Computed values

As measured, RuTa (Pm-3m) has a volume of 16.19 Å³/atom (diffraction). Calculations on CsCl-type RuTa with SevenNet-l3i5 (machine-learned potential) yield a mean atomic volume of 16.1 Å^3/atom. Calculations on Zn3Cs2N2O [P6/mmm, No. 191] with GGA-PBE yield a mean atomic volume of 31.1 Å^3/atom. Calculations on ordered Hg0.25Zn0.75Se [Cm, No. 8] with GGA-PBEsol yield a mean atomic volume of 23.9 Å^3/atom. Calculations on InPd2 [P63/mmc, No. 194] with GGA-PBE yield a mean atomic volume of 17.3 Å^3/atom.